First-principles data

* Sn2SbTaO6 in Pmm2, no. 25: DFT-LDA DOS within ~0.2 eV of E_F 0.228 states/eV per atom
* Sr3CaNb2O9 in P-3m1, no. 164: DFT (PBE) effective mass of electrons 0.78 m_0
* LiY2Zn8In in Pmmm, no. 47: DFT (PBE) lattice parameter along the a axis 4.427 Å, length of lattice vector b 6.558 Å, c lattice constant 7.700 Å, density 6.111 g cm⁻³, mean nearest-neighbour distance 2.693 Å
* spinel ZnCr2S4 in Fd-3m, -1.5% uniaxial strain along [001], other dimensions held: WC net spin moment 0.9 Bohr magnetons per atom [experimental value: unstrained ZnCr2S4 (Fd-3m): saturation moment per atom = 0.8571 μB (single crystal, in a saturating field, 1.5 K, pulsed-field magnetisation)]
* δ3-molybdenum mononitride, external pressure of 10 GPa: DFT (PBE) lattice parameter along the a axis 5.674 Å, c lattice constant 5.631 Å, density 9.302 g cm⁻³, mean nearest-neighbour distance 2.134 Å [experimental value: MoN (hexagonal) at ambient pressure: density = 9.2 g/cm³ (298 K); MoN (hexagonal, P63mc) at ambient pressure: a = 5.725, c = 5.608 Å (superstructure cell with doubled axes)]
* ZnSiN2 in P3m1, +0.75% biaxial strain in the (0001) plane: MACE-MPA-0 (machine-learned potential) (remark: without LO-TO splitting) highest optical phonon frequency at Γ 955 cm⁻¹
* W2MoS6 in P3m1, no. 156: r²SCAN+D3(BJ) V/N 18 Å³ per atom
* thorium titanate (ThTi2O6) in C2/c, no. 15: DFT (PBEsol) effective mass of electrons 2.74 m_0
* Ga6Al2TeSe7 in P3m1: SevenNet-l3i5+D3(BJ) (machine-learned potential) V/N 25 Å³ per atom
* In5GaP6 in P31m: DFT (PBE) elastic stiffness coefficient c13 31.04 GPa, elastic stiffness coefficient c33 126.5 GPa, elastic stiffness coefficient c44 27.82 GPa
* PbSc2B2S7 in R32, no. 155: MACE-MPA-0 (machine-learned potential) E_form -0.9 eV atom⁻¹
* InGa2P3 in Cm, no. 8, uniaxial strain ε = +0.75% along [100]: DFT (PBE) calculated lowest direct band-gap energy E_dir 1.184 eV
* ordered In0.5Al1.5O3 in R3, no. 146: PBE+D3(BJ) (remark: doubtful: it includes the strain energy of another functional's geometry) E_form -2.6 eV atom⁻¹
* Ge2CO6 in C222, no. 21: MACE-MPA-0+D3(BJ) (machine-learned potential) lowest ω_opt(Γ) (< 0 if imaginary) -175.8 cm⁻¹
* InAgO in P4/mmm, no. 123: r2SCAN meta-GGA DOS within ~0.2 eV of E_F 0.154 states/eV per atom, average v_F 7.285 10⁵ m/s
* ordered GaSe0.5S0.5, 2D sheet: PBE0@PBE (remark: doubtful) ionization potential (IP) 7.0 eV
* Cr4GaAlC2 in P-6m2, +0.5% biaxial strain in the (0001) plane: PET-MAD-S 1.6 (machine-learned potential) total energy per atom referenced to zero strain 0.709 meV per atom, ⟨σ_∥⟩ (tension positive) 2.010 GPa
* Pb4S2SeTe in Cmmm, no. 65, uniaxial strain ε = +2% along [010]: TPSS (remark: doubtful: so small a gap may close between the k-points) calculated band-gap energy 0.0 eV
* gamma-VH2 in Fm-3m: DFT-LDA elastic stiffness coefficient c44 104.7 GPa, Poisson's ratio from the Hill-averaged bulk and shear moduli 0.287, v_L (polycrystal) 8.188 km s⁻¹, v_t (polycrystal) 4.479 km s⁻¹, Debye characteristic temperature from elastic data 823.4 K
* SnSi5Ge6 in Cm: DFT (PBE) V/N 23 Å³ per atom
* Al7Ga2P3As6 in Cm, -3% uniaxial strain along [100]: HSE06@PBE calculated band-gap energy 1.7 eV
* CsVMo2O8 in P-3m1, no. 164, external pressure of 8 GPa: PW91 maximum local spin moment 1.500 μB
* PtNi3Sn4 in R3m, no. 160: PET-OMat-S (machine-learned potential) (remark: without LO-TO splitting) highest optical phonon frequency at Γ 203 cm⁻¹
* Mn4Ir3RhSi4 in Pm, no. 6, uniaxial strain ∥ [010]: -2.4%, transverse dimensions constant: DFT (PBE) calculated band-gap energy 0.0 eV